Simulation summary

r²SCAN run on ordered LiSn0.5Ge0.5 [I4/mmm] finished: density = 4.70 g/cm³, energy above competing phases = 41 meV/atom, cohesive energy = 2.85 eV/atom, states at Fermi level = 0.29 per eV per atom
time-dependent LDA run on Ra2BeCl6 [Fm-3m] finished: main peak of electron energy loss by TDDFT = 23.8 eV
r2SCAN+rVV10 run on Tl4BaI6 [P4/mnc] finished: energy of formation = -1.03 eV/atom
r2SCAN+rVV10 run on CdGe5Te6 [Cm] finished: density = 6.29 g/cm³, energy above competing phases = 47 meV/atom, cohesive energy = 3.15 eV/atom, states at Fermi level = 0.00 per eV per atom
HSE06 run on HgSi2O4 [F-43m] finished: calculated band gap = 4.67 eV
PBEsol run on AuGa5 [I4/mcm] finished: net moment = 0.00 μB/atom
r²SCAN run on YAu6 [R-3] finished: share of sunlight that a flat surface absorbs = 37 %, plasmonic quality −ε1/ε2 at 633 nm = 0.32, reflectance at 633 nm = 59 %, transmittance of daylight through a film 10 nm thick = 27 %
PBEsol run on NbRu2Zn [Fm-3m] finished: logarithmic mean energy of the phonons that couple = 17.7 meV, London penetration depth without defects = 49 nm, coherence length without defects = 355 nm, spread of the superconducting gap over the Fermi surface = 76 %, product of λ and the phonons' mean square energy = 187 meV²
r2SCAN+rVV10 run on TiO(SeO4) [P21/c] finished: density = 3.82 g/cm³, cohesive energy = 4.89 eV/atom
r²SCAN run on HgZn2F6 [P-31m] finished: volume = 13.2 Å³/atom
r2SCAN+rVV10 run on niobium oxide trifluoride (NbOF3) [Cm] finished: volume = 12.8 Å³/atom
r²SCAN run on Li2PtAu [P4/mmm] finished: phonon-limited resistivity at 300 K = 3.9 μΩ cm
r2SCAN+rVV10 run on Na3SnSb3Te7 [R3] finished: hole mass in the heaviest direction = 0.38 mₑ, holes' distance to the next band at their edge = 0.71 eV, electrons' least distance to the next band, among the states near their edge = 0.07 eV, holes' least distance to the next band, among the states near their edge = 0.45 eV, complexity factor of the electrons = 17.1
r²SCAN run on NbRhZn2 [F-43m] finished: volume = 14.7 Å³/atom
r²SCAN run on Li3Pd3InGaGe4 [Pbam] finished: energy of formation = -0.41 eV/atom
r²SCAN run on AgTiO(AsO4) [P21/c] finished: volume = 12.5 Å³/atom
r2SCAN with the coupling to phonons run on Cu2TlGa5 [P4/nmm] finished: Sommerfeld coefficient γ in r2SCAN = 10.31 mJ/(mol K²)
r2SCAN+rVV10 run on Na4Te3 [R-3m] finished: energy of formation = -0.93 eV/atom
r²SCAN run on dicalcium plumbide (Ca2Pb) [P63/mmc], wavelength: 300, thickness: 10 finished: least plasma energy over polarisations = 1.48 eV, ratio of the second-greatest to the greatest of the three principal plasma energies = 0.92, reflectance at 300 nm = 47 %, plasmonic quality −ε1/ε2 at 300 nm = 0.44, lightness L* = 82, redness a* = -6
Boltzmann equation in PET-MAD, on a structure that the potential relaxed and DFT didn't run on PtSiSb [P21/c], temperature: 300 finished: mean lattice thermal conductivity at 300 K by the Boltzmann equation in a learned potential = 14.66 W/(m K), lattice thermal conductivity in its best direction at 300 K by the Boltzmann equation in a learned potential = 17.83 W/(m K), lattice thermal conductivity in its worst direction at 300 K by the Boltzmann equation in a learned potential = 9.54 W/(m K), ratio of the best direction's lattice thermal conductivity to the worst's at 300 K by the Boltzmann equation in a learned potential = 1.87, mean lattice thermal conductivity with one isotope of each element at 300 K by the Boltzmann equation in a learned potential = 14.84 W/(m K), mean width of the phonons, as a share of their frequency, at 300 K by the Boltzmann equation in a learned potential = 0.6 %
linear response in PBEsol run on NaAuIn2 [Cmcm] finished: electron-phonon coupling λ = 0.38
PBEsol, harmonic run on CuF3 [R-3c] finished: lowest optical phonon at Γ (negative if imaginary) by PBEsol = 118 cm⁻¹, highest phonon at Γ without the LO shift by PBEsol = 540 cm⁻¹, lowest phonon among the waves that double the cell (negative if imaginary) by PBEsol = 90 cm⁻¹, most imaginary phonon (negative, or 0 if there is none) by PBEsol = 0 cm⁻¹, top of the phonon spectrum by PBEsol = 562 cm⁻¹, mean phonon frequency by PBEsol = 285 cm⁻¹
r2SCAN+rVV10 run on CsRbS [Pnma] finished: calculated band gap = 2.84 eV
r²SCAN run on Sm3SnC [Pm-3m] finished: density = 7.65 g/cm³, energy above competing phases = -72 meV/atom, states at Fermi level = 0.39 per eV per atom
r2SCAN+rVV10 run on boron trisulfide (B2S3) [P63/m] finished: net moment = 0.00 μB/atom
r²SCAN run on BaCuScTe3 [Cmcm] finished: calculated Kane energy of the transition across the least direct gap = 0.29 eV
r²SCAN run on AgLuTe2 [P-4n2] finished: energy above competing phases = 41 meV/atom
r²SCAN run on MgBe2V2O8 [P-3] finished: density = 3.15 g/cm³, energy above competing phases = 13 meV/atom, cohesive energy = 5.94 eV/atom
HSE06 run on LaPaO4 [R-3m] finished: calculated band gap = 4.98 eV
r²SCAN run on B32 NaIn finished: volume = 24.5 Å³/atom; vs experimental value: volume 24.63 Å³/atom (diffraction)
PBEsol run on zirconium silicon sulfide (ZrSiS) [I4/mmm] finished: logarithmic mean energy of the phonons that couple = 27.0 meV, product of λ and the phonons' mean square energy = 285 meV²
r2SCAN+rVV10 run on dipotassium disilicate (K2Si2O5) [Cc] finished: density = 2.51 g/cm³, energy above competing phases = -3 meV/atom, cohesive energy = 5.63 eV/atom; vs experimental value: K2Si2O5 (orthorhombic): density 2.46 g/cm³